rev-vdW-DF2 run on rhombohedral GeMo2SnTe6 (space group R3, No. 146) finished: volume = 29 Å³/atom
revTPSS run on IrRhAl2 (space group P4/mmm), +1% biaxial strain in the (001) plane finished: volume = 13 Å³/atom
PBE+D3(BJ) run on monoclinic indium monoselenide finished: volume = 26 Å³/atom
DFT (PBEsol) run on AlB2Fe2 MAB phase finished: volume = 9 Å³/atom [lab value: volume = 9.28 Å³/atom (diffraction)]
r2SCAN meta-GGA run on rock-salt YTe (space group Fm-3m) finished: volume = 29 Å³/atom [lab value: volume = 28.30 Å³/atom (diffraction)]
PET-OMat-S (machine-learned potential) run on orthorhombic MoW5 (space group Cmmm, No. 65), -2% strain applied along the [100] axis finished: volume = 16 Å³/atom
r2SCAN meta-GGA run on tetragonal O6SnSr2Ti (space group P4/mmm, No. 123), external pressure of 4 GPa finished: volume = 12 Å³/atom
DFT (PBE) run on tetragonal FeMnTi2 (space group P4/mmm, No. 123), +1.5% equibiaxial strain in (001) finished: volume = 13 Å³/atom
MS2 run on Ta2O5 (space group I4/mmm) finished: volume = 19 Å³/atom [lab value: Ta2O5 (Pmmm): volume = 12.73 Å³/atom (diffraction)]
PBE+U run on monoclinic Fe4Mn3O12Sn (space group C2/m, No. 12) finished: volume = 11 Å³/atom
r2SCAN meta-GGA run on orthorhombic Hf2MoRu3Si3 (space group Amm2, No. 38) finished: volume = 15 Å³/atom
GFN1-xTB (tight binding) run on InGa2BN4 (space group Cm), at 20 GPa finished: volume = 10 Å³/atom